DFT results

Task: estimate the PBE result for Li3PO4 (I4/mmm).
Answer: V/N 8.0 Å^3/atom
In the lab, Li3PO4 (Pnma) shows a volume of 9.89 Å³/atom (diffraction).

Q: What does MACE-MPA-0 (machine-learned potential) give for gamma-Ge3N4 (Fd-3m)?
A: The V/N is 10.3 Å^3/atom.

Task: estimate the PBE0@PBE result for an ultrathin sheet of MoS4W.
Answer: electron affinity 3.31 eV

Task: estimate the PET-OMat-S (machine-learned potential) result for Si5Sn (P3m1).
Answer: V/N 22.7 Å^3/atom

Task: estimate the PET-OMat-S (machine-learned potential) result for CoFe5Se6 (P-3m1).
Answer: bulk modulus B 91 GPa

Task: estimate the PBEsol result for CoFeMnNi5 (Pmm2) (+1% isotropic strain within the (001) plane).
Answer: net magnetic moment μ 1.30 μ_B/atom

Task: estimate the PBEsol result for purple plague (AuAl2) (Fm-3m) (at 16 GPa).
Answer: V/N 16.2 Å^3/atom
In experiments on AuAl2 (Fm-3m) at ambient pressure, the volume is 18.00 Å³/atom (diffraction).

Task: estimate the PBEsol result for AgIn (P4/mmm) (+1% isotropic strain within the (100) plane) (remark: doubtful).
Answer: strain-induced change in total energy -0.106 meV atom⁻¹

Q: What does PBEsol give for O6Sn2TiZr (I4mm)?
A: The calculated energy band gap is 1.40 eV.

Q: What does optB88-vdW give for PbTe2Zn (P3m1)?
A: The softest optical mode frequency at q = 0 (negative if unstable) is 40.90 1/cm.

Task: estimate the WC result for CsF6HfTl (P3m1).
Answer: bulk modulus B 32 GPa

Q: What does PBEsol give for Na7Pt4Sb (R3)?
A: The V/N is 25.6 Å^3/atom.

Q: What does HSE06@PBE give for Cd3Se2Te (Cmc21) (-3.6% uniaxial strain along [100])?
A: The calculated energy band gap is 1.32 eV.

Task: estimate the PBEsol result for RbInBr4 (P21/c).
Answer: ⟨ε∞⟩ 3.792, n_avg (long-wavelength limit, mean over directions) 1.947 and softest optical mode frequency at q = 0 (negative if unstable) 17.36 1/cm

Task: estimate the PBEsol result for O6ScY3 (R3).
Answer: formation energy per atom -3.64 eV per atom

Task: estimate the PBEsol result for TiRuO4 (P-421m) (+1% biaxial strain in the (100) plane, other dimensions held).
Answer: N(E) within ~0.4 eV of EF 0.513 states/eV per atom, strain-induced change in total energy 3.180 meV atom⁻¹ and average in-plane normal stress (+ tensile, − compressive) 5.232 GPa

Task: estimate the PBEsol result for CuFeCl4 (Cmmm).
Answer: net magnetic moment μ 0.73 μ_B/atom

Task: estimate the PBEsol result for GeAs2S2Te2 (Cm) (remark: doubtful: the result may have an error that comes from the set-up or the analysis).
Answer: maximum first-shell bond length around arsenic 3.228 angstrom

Q: What does PBE give for an ultrathin sheet of NbSbSe4?
A: The work function is 5.28 eV.

Q: What does PBEsol give for L12 Ag3Au (Pm-3m) (constrained to the Ag3In lattice)?
A: The ν (Hill average) is 0.369, the longitudinal acoustic velocity (polycrystalline average) is 3.209 km/s, the shear sound speed (polycrystalline) is 1.461 km/s and the elastic-constant Debye temperature TD is 188.0 K.

Q: What does PBE give for O4TiV (Pmmm)?
A: The net magnetic moment μ is 0.17 μ_B/atom.

Q: What does PBE give for N4Si2Zr (Pm) (ε_[100] = +1%, uniaxial)?
A: The maximum first-shell bond length around silicon is 1.856 angstrom and the average strain perpendicular to the loading direction is -0.219 %.

Q: What does PBE+D3(BJ) give for F2LiRb (C2/c) (ε_[100] = +1.6%, uniaxial)?
A: The me* is 0.55 m_0.

Q: What does r2SCAN give for C5Ta4W (R-3m) ((0001) in-plane biaxial strain of +1.5%, no out-of-plane cell relaxation)?
A: The N(E) within ~0.2 eV of EF is 0.345 states/eV per atom, the strain-induced change in total energy is 11.80 meV atom⁻¹ and the average in-plane normal stress (+ tensile, − compressive) is 11.35 GPa.